Simulation summary

With HSE06+D3(BJ), we obtain for CaSnZn2O4 [Imm2] (remark: doubtful: it includes the strain energy of another functional's geometry) an E_f of -1.58 eV per atom.
Calculations on ordered LaP₀.₅As₀.₅ [#123] with HSE06 hybrid DFT yield an E_f of -1.81 eV per atom.
With DFT (PBEsol), we obtain for Ga₂K₂IBr₅ [#1] a density of 3.774 g/cm^3, an average nearest-neighbor distance ⟨d_NN⟩ of 2.723 Å, a cell length a of 7.357 Å, a b-axis length of 7.487 Å, a c lattice constant of 7.582 Å and a mean bond length between the Ga site and its 6 nearest neighbours of 2.831 Å.
Calculations on RhThAs [#129] with r2SCAN meta-GGA yield a density of states N(E) averaged over approximately E_F ± 0.4 eV of 0.973 states/eV per atom and an energy relative to the F4̄3m ordering of 759.3 meV/atom.
With DFT (PBEsol), we obtain for SrMnP2 [I4/mmm] (at 1.5 GPa) a magnetic moment per atom of 0.00 Bohr magnetons per atom.
Calculations on Mn₃Mg₂S₂Te₃ [#160] with MACE-MPA-0 (machine-learned potential) yield a lowest Γ-point phonon frequency excluding acoustic modes (imaginary reported as negative) of 24.15 1/cm.
Calculations on AlRu₅Ti₄ [#123] (-1.2% uniaxial strain along [100]) with DFT (PBEsol) yield a density of states N(E) averaged over approximately E_F ± 0.2 eV of 0.252 states/eV per atom, an E(ε) − E(0) of 2.701 meV/atom and an axial stress under uniaxial loading (tensile positive) of -4.828 GPa.
With r2SCAN meta-GGA, we obtain for TaAs₂ [#12] (+2% biaxial strain in the (001) plane, other dimensions held) an average nearest-neighbor distance ⟨d_NN⟩ of 2.638 Å, a minimum distance from Ta to its nearest neighbors of 2.689 Å and a longest Ta bond length in the first coordination shell of 3.490 Å.
Experimentally, Al (Fm-3m) has a volume of 16.60 Å³/atom (diffraction). Calculations on Al [#166] with DFT (PBEsol) yield an average volume per atom of 16.3 A^3/atom.
With LDA (VWN), we obtain for Pt₄Ti₃Mg [#166] a density of states N(E) averaged over approximately E_F ± 0.2 eV of 0.867 states/eV per atom.
As measured, CrSi2 (P6222) has a highest zone-centre phonon of 456 cm⁻¹ (the highest Raman-active mode, at 295 K, by Raman spectroscopy, on a single crystal). With r2SCAN meta-GGA, we obtain for C40 CrSi₂ (remark: without LO-TO splitting) a maximum zone-center phonon frequency (no LO-TO splitting) of 491 1/cm.
With SevenNet-0 (machine-learned potential), we obtain for CoRuSc₄ [#123] a C44 of 13.09 GPa, a ν_H of 0.406, a polycrystalline longitudinal sound velocity of 4.243 km s⁻¹, a shear sound speed (polycrystalline) of 1.690 km s⁻¹ and an elastic-constant Debye temperature T_D of 211.1 K.